Q: What does r²SCAN give for rhombohedral Pb4SnSe3Te2 (No. 160)?
A: The cell length a is 4.448 Å, the c-axis length is 54.46 Å, the calculated density is 7.686 g/cm^3, the mean nearest-neighbour distance is 3.122 Å, the shortest Sn nearest-neighbour distance is 3.042 Å and the longest Sn bond length in the first coordination shell is 3.063 Å.

Q: What does LAK give for orthorhombic Zr3B4 (No. 71)?
A: The near-Fermi-level density of states (DOS, window half-width ≈ 0.2 eV) is 0.420 states/eV per atom.

Task: estimate the r²SCAN result for Ag2CaI4 (C2/m).
Answer: calculated density 4.794 g/cm^3, mean nearest-neighbour distance 2.823 Å, cell length a 14.55 Å, unit-cell edge length b 4.628 Å, c-axis length 7.987 Å and angle β between the conventional lattice vectors a and c 100.5 deg

Task: estimate the GGA-PBEsol result for trigonal PbGe2SSe2 (No. 156).
Answer: heat of formation -0.33 eV/atom

Q: What does DFT-LDA give for orthorhombic VMnIrAu (No. 47) (remark: doubtful)?
A: The bulk modulus B0 is 240 GPa.

Task: estimate the HSE06+D3(BJ) result for XeF2 (I4/mmm) (remark: doubtful: it includes the strain energy of another functional's geometry).
Answer: heat of formation -0.54 eV/atom
As measured, XeF2 (I4/mmm) has a formation enthalpy of -164 kJ/mol (solid, 298 K).

Q: What does HSE give for TaPt3 (Pm-3m)?
A: The computed band gap Eg is 0.00 eV.

Task: estimate the HSE result for tetragonal Sc5Ag4Li (No. 123).
Answer: heat of formation -0.19 eV/atom

Q: What does HSE give for monoclinic MnRh2Cu6 (No. 12) (remark: doubtful: it includes the strain energy of another functional's geometry)?
A: The heat of formation is -0.05 eV/atom.

Task: estimate the HSE result for tetragonal Ba5AuZn4 (No. 123) (uniaxially strained by -1.5% along [100]).
Answer: average volume per atom 34.3 Å³ per atom

Task: estimate the HSE result for ScB12 (Fm-3m) (at 6 GPa).
Answer: computed band gap Eg 0.00 eV
When ScB12 (phase not stated) at ambient pressure is measured, the band gap is 0 eV (a metal, no gap).

Q: What does GGA-PBEsol give for CsBrF2 (R-3m) (on the lattice of RbBrF2)?
A: The stiffness matrix element C11 is 30.64 GPa, the stiffness matrix element C12 is 31.53 GPa, the stiffness matrix element C13 is 28.76 GPa, the stiffness matrix element C33 is 26.34 GPa and the stiffness matrix element C44 is -5.49 GPa.

Task: estimate the r²SCAN result for orthorhombic WMoC (No. 29) (uniaxially strained by -0.8% along [001]).
Answer: longest C bond length in the first coordination shell 2.131 Å and average lateral strain 0.240 %

Q: What does PBEsol+SOC give for Ti (Im-3m)?
A: The average volume per atom is 16.5 Å³ per atom.
Experimentally, it has a volume of 17.68 Å³/atom (298 K, diffraction).

Task: estimate the GLLB-SC result for trigonal CdZn5Se4Te2 (No. 157) ((0001) biaxial strain, ε = +1.6%).
Answer: reciprocal of the direction-averaged inverse hole effective mass 0.253 m₀

Task: estimate the PET-OMat-S (machine-learned potential) result for monoclinic Mn2Au4Pd3 (No. 12) (remark: not the ground state).
Answer: average volume per atom 16.3 Å³ per atom

Q: What does SevenNet-l3i5 (machine-learned potential) give for 3R-silver aluminum oxide (under uniaxial strain of +1.5% in the [11-20] direction, other dimensions fixed)?
A: The energy difference ΔE with respect to the unstrained lattice is 2.120 meV/atom and the uniaxial stress (tension positive) is 3.893 GPa.

Q: What does SevenNet-l3i5 (machine-learned potential) give for tetragonal BaNiSnGe2 (No. 107)?
A: The heat of formation is -0.45 eV/atom.

Task: estimate the HSE06+D3 result for C6Br6 (P21/c) (-1.5% biaxial strain in the (100) plane).
Answer: longest C bond length in the first coordination shell 1.397 Å and perpendicular strain ε⊥ along the (100) normal 1.154 %

Q: What does AM05 give for Rb2FeO4 (Cmcm) (spins ferromagnetic)?
A: The average volume per atom is 19.7 Å³ per atom.

Task: estimate the HSE result for orthorhombic Pt10InPb (No. 47).
Answer: near-Fermi-level density of states (DOS, window half-width ≈ 0.4 eV) 0.585 states/eV per atom

Task: estimate the PET-OMAD-S (machine-learned potential) result for hexagonal ordered Hg0.5Zn0.5Te (No. 186).
Answer: average volume per atom 31.2 Å³ per atom

Q: What does HSE give for La2Pd4GeSb3 (P-4m2) (remark: doubtful)?
A: The near-Fermi-level density of states (DOS, window half-width ≈ 0.2 eV) is 0.308 states/eV per atom.

Task: estimate the PET-MAD-S 1.6 (machine-learned potential) result for cubic BeZn3Se4 (No. 215) (uniaxially strained by +3% along [001]).
Answer: energy difference ΔE with respect to the unstrained lattice 3.922 meV/atom and uniaxial stress (tension positive) 1.966 GPa